Task: estimate the HSEsol result for C1 Sn2 Te6 (No. 21) (remark: doubtful: the step to a band edge, which was taken from another method's bands, may not hold here).
Answer: computed band gap 0.00 eV

Q: What does SCAN give for Co5 Fe1 Mn1 Pt1 (No. 47)?
A: The computed band gap is 0.00 eV.

Q: What does DFT (PBE) give for BaAl4 (I4/mmm) (+1.5% biaxial strain in the (001) plane)?
A: The computed band gap is 0.00 eV.

Q: What does GW (G₀W₀@PBEsol) give for Ga1 In2 N4 Sc1 (No. 156) (under biaxial strain of +2.4% in the (0001) plane)?
A: The computed band gap is 1.30 eV.

Q: What does HSE06 hybrid DFT give for Al2 S1 Se1 (No. 160) (at a pressure of 1.5 GPa)?
A: The computed band gap is 1.78 eV.

Task: estimate the rSCAN result for Ge1 In2 Sn1 Te5 (No. 160) (at the lattice parameters of SnGeBi2Te5).
Answer: computed band gap 0.00 eV

Q: What does PBE+D3(BJ) give for S1 Se1 Sn1 (No. 186) (biaxially strained by +1.5% in the (0001) plane, cell otherwise fixed)?
A: The computed band gap is 0.60 eV.
Measurements on S1 Se1 Sn1 (alloy, P-3m1) find a band gap of 1.59 eV (nanostructure, diffuse reflectance).

Q: What does r2SCAN meta-GGA give for La1 Si4 Zr3 (No. 6) (biaxially strained by -2.25% in the (001) plane, cell otherwise fixed)?
A: The computed band gap is 0.00 eV.

Task: estimate the HSE06@PBE result for Cd3 Mg1 S2 Se2 (No. 8) (under biaxial strain of -3% in the (001) plane).
Answer: computed band gap 1.88 eV

Q: What does HSE06@PBE give for Ag1 Cl6 Cs2 Y1 (No. 225) (under biaxial strain of +1% in the (001) plane)?
A: The computed band gap is 5.37 eV.

Q: What does DFT (PBEsol) give for B1 In4 N8 Sc3 (No. 156)?
A: The computed band gap is 0.45 eV.

Q: What does r2SCAN meta-GGA give for Ge3 O8 Si1 (No. 12)?
A: The computed band gap is 2.99 eV.

Q: What does DFT (PBE) give for NbTi3C4 (R-3m) (+2% biaxial strain in the (0001) plane, other dimensions held)?
A: The computed band gap is 0.00 eV.

Task: estimate the DFT (PBE) result for Al2 As3 In2 P1 (No. 8).
Answer: computed band gap 0.89 eV

Task: estimate the r2SCAN meta-GGA result for LaPtZnGa (R3m).
Answer: computed band gap 0.00 eV

Q: What does HSE06@PBE give for Si9 Sn1 (No. 82)?
A: The computed band gap is 1.12 eV.